First-principles data

| Formula | Space group | Case | Functional | Remark | Result | experiment |
|---|---|---|---|---|---|---|
| tetragonal InGaSc2N4 | P-42m | - | GGA-PBE | - | G_Hill 49.37 GPa; Hill Young's modulus E_H 132.4 GPa; elastic stiffness constant C11 177.0 GPa; elastic stiffness constant C12 125.8 GPa; elastic stiffness constant C13 116.0 GPa | - |
| β-Sn3N4 | - | - | GGA-PBEsol | - | G_Hill 31.26 GPa; Hill Young's modulus E_H 85.91 GPa; elastic stiffness constant C11 141.4 GPa; elastic stiffness constant C12 107.6 GPa; elastic stiffness constant C13 70.73 GPa; elastic stiffness constant C33 256.1 GPa | Sn3N4 (γ, spinel, Fd-3m): shear modulus 64 GPa (nanoindentation) |
| cubic Sr4Te3Se | Pm-3m | at the lattice parameters of Ca4Te3Se | SevenNet-0 (machine-learned potential) | - | G_Hill 24.71 GPa; Hill Young's modulus E_H 66.51 GPa; elastic stiffness constant C11 148.1 GPa; elastic stiffness constant C12 33.87 GPa; elastic stiffness constant C44 12.97 GPa; isotropic Poisson ratio (VRH) 0.346 | - |
| calcite-type InBO3 | R-3c | - | PET-OMat-S (machine-learned potential) | - | G_Hill 69.93 GPa; Hill Young's modulus E_H 181.4 GPa; elastic stiffness constant C11 298.7 GPa; elastic stiffness constant C12 121.9 GPa; elastic stiffness constant C13 95.48 GPa; elastic stiffness constant C33 175.7 GPa | - |
| trigonal In2AlAs3 | P3m1 | at the lattice parameters of In2AlSb3 | PET-OMat-S (machine-learned potential) | - | G_Hill 22.04 GPa; Hill Young's modulus E_H 44.90 GPa; elastic stiffness constant C11 44.81 GPa; elastic stiffness constant C12 1.53 GPa; elastic stiffness constant C13 -0.74 GPa; elastic stiffness constant C33 50.16 GPa | - |
| monoclinic Fe7Co5Ni2 | P2/m | - | EAM (force field) | - | G_Hill 60.33 GPa; Hill Young's modulus E_H 161.8 GPa; isotropic Poisson ratio (VRH) 0.341; isotropic aggregate V_P 5.477 km/s; transverse elastic wave velocity in the polycrystal 2.689 km/s; θ_D from the mean sound velocity 399.3 K | - |
| monoclinic RuPtRh2Al8 | C2/m | - | PET-OMat-S (machine-learned potential) | - | G_Hill 63.99 GPa; Hill Young's modulus E_H 164.6 GPa | - |
| orthorhombic TiSi4C5 | Imm2 | - | PET-MAD-S 1.6 (machine-learned potential) | - | G_Hill 129.9 GPa; Hill Young's modulus E_H 322.4 GPa; isotropic Poisson ratio (VRH) 0.241; isotropic aggregate V_P 10.63 km/s; transverse elastic wave velocity in the polycrystal 6.211 km/s; θ_D from the mean sound velocity 926.0 K | - |
| monoclinic BaSrGa4Te8 | C2 | - | PET-OMat-S (machine-learned potential) | - | G_Hill 12.66 GPa; Hill Young's modulus E_H 31.54 GPa | - |
| orthorhombic Ga4PAs2Sb | Pmm2 | - | GGA-PBE | doubtful | G_Hill 37.82 GPa; Hill Young's modulus E_H 92.41 GPa; isotropic Poisson ratio (VRH) 0.222; hardness (Vickers, empirical estimate) 5.711 GPa; isotropic aggregate V_P 4.626 km/s; transverse elastic wave velocity in the polycrystal 2.767 km/s | - |
| rhombohedral Y2Sc3In2N7 | R3m | - | PET-OMat-S+D3(BJ) (machine-learned potential) | - | G_Hill 109.4 GPa; Hill Young's modulus E_H 272.9 GPa; elastic stiffness constant C11 347.9 GPa; elastic stiffness constant C12 107.9 GPa; elastic stiffness constant C13 93.20 GPa; elastic stiffness constant C33 336.3 GPa | - |
| monoclinic HfMoO5 | C2/m | Cm chemical order, 86% hetero-pairs | PET-MAD-S 1.6 (machine-learned potential) | - | G_Hill 38.86 GPa; Hill Young's modulus E_H 104.3 GPa; largest normal-mode wavenumber at the simulation cell's Brillouin-zone center 956.4 cm-1; E − E(Pm ordering) -92.23 meV per atom | - |
| monoclinic Zr3Sc5Si8 | C2 | - | SevenNet-0 (machine-learned potential) | - | G_Hill 39.43 GPa; Hill Young's modulus E_H 105.9 GPa | - |
| Zn2NCl | P3m1 | - | PBE+D3(BJ) | doubtful | G_Hill 17.11 GPa; Hill Young's modulus E_H 46.03 GPa; elastic stiffness constant C11 127.8 GPa; elastic stiffness constant C12 71.68 GPa; elastic stiffness constant C13 13.63 GPa; elastic stiffness constant C33 56.76 GPa | - |
| monoclinic In2Ga2N3Sb | Pm | - | PET-MAD-S 1.6 (machine-learned potential) | - | G_Hill 42.90 GPa; Hill Young's modulus E_H 111.9 GPa; isotropic Poisson ratio (VRH) 0.305; isotropic aggregate V_P 4.763 km/s; transverse elastic wave velocity in the polycrystal 2.524 km/s; θ_D from the mean sound velocity 330.4 K | - |
| monoclinic YAlSi2O7 | C2 | - | MACE-MPA-0 (machine-learned potential) | - | G_Hill 72.47 GPa; Hill Young's modulus E_H 188.1 GPa; isotropic Poisson ratio (VRH) 0.298; isotropic aggregate V_P 8.136 km/s; transverse elastic wave velocity in the polycrystal 4.368 km/s; θ_D from the mean sound velocity 647.3 K | - |
| Pt3Ag5 | Pm | - | SevenNet-0 (machine-learned potential) | - | G_Hill 26.19 GPa; Hill Young's modulus E_H 73.67 GPa | - |
| tetragonal ScGaN2 | P4/mmm | under 6 GPa pressure | GGA-PBE | - | G_Hill 143.2 GPa; Hill Young's modulus E_H 351.9 GPa; elastic stiffness constant C11 436.1 GPa; elastic stiffness constant C12 80.51 GPa; elastic stiffness constant C13 138.4 GPa; elastic stiffness constant C33 357.7 GPa | - |
| wurtzite GaAs | P63mc | - | Tersoff (force field) | - | G_Hill 39.21 GPa; Hill Young's modulus E_H 99.88 GPa; elastic stiffness constant C11 126.8 GPa; elastic stiffness constant C12 46.47 GPa; elastic stiffness constant C13 47.43 GPa; elastic stiffness constant C33 125.9 GPa | GaAs (F-43m): shear modulus 46.6 GPa, Young's modulus 119 GPa (single crystal) |
| tetragonal ZrTi2MoN4 | P4/mmm | - | MACE-MPA-0 (machine-learned potential) | - | G_Hill 99.22 GPa; Hill Young's modulus E_H 262.2 GPa; elastic stiffness constant C11 420.4 GPa; elastic stiffness constant C12 245.6 GPa; elastic stiffness constant C13 134.3 GPa; elastic stiffness constant C33 362.6 GPa | - |
| wurtzite AlP | - | - | GFN1-xTB (tight binding) | - | G_Hill 36.95 GPa; Hill Young's modulus E_H 93.94 GPa; elastic stiffness constant C11 122.4 GPa; elastic stiffness constant C12 48.04 GPa; elastic stiffness constant C13 33.60 GPa; elastic stiffness constant C33 140.3 GPa | - |
| trigonal NiAgCu | P3m1 | - | EAM (force field) | - | G_Hill 29.87 GPa; Hill Young's modulus E_H 82.60 GPa; elastic stiffness constant C11 167.2 GPa; elastic stiffness constant C12 93.94 GPa; elastic stiffness constant C13 86.16 GPa; elastic stiffness constant C33 188.6 GPa | - |
| Ba2ScTaO6 | P4/mmm | - | GGA-PBEsol | - | G_Hill 100.5 GPa; Hill Young's modulus E_H 249.3 GPa; elastic stiffness constant C11 334.7 GPa; elastic stiffness constant C12 88.69 GPa; elastic stiffness constant C13 81.16 GPa | - |
| cubic perovskite BaRuO3 | Pm-3m | - | SevenNet-0 (machine-learned potential) | - | G_Hill 53.20 GPa; Hill Young's modulus E_H 141.6 GPa; elastic stiffness constant C11 186.8 GPa; elastic stiffness constant C12 115.2 GPa; elastic stiffness constant C44 69.44 GPa; isotropic Poisson ratio (VRH) 0.330 | - |